Simulation summary

rev-vdW-DF2 predicts that SnGeSeTe in Pmn2_1 (+1.5% (010) biaxial strain) has a longest center-to-vertex distance in the Sn coordination polyhedron of 2.859 Å and an out-of-plane strain normal to (010) of -0.679 %. DFT-PBEsol predicts that ScYO3 (scandium yttrium oxide) in P3m1 has a mean atomic volume of 12.1 Å3/atom. DFT-PBE gives beta-LiPb in Pm-3m a mean atomic volume of 22.6 Å3/atom. Measurements on LiPb (Pm-3m) find a volume of 21.84 Å³/atom (diffraction). PBE+U predicts that Rb2Ni2Ge2O7 in P-31m has an enthalpy of formation of -1.79 eV atom⁻¹.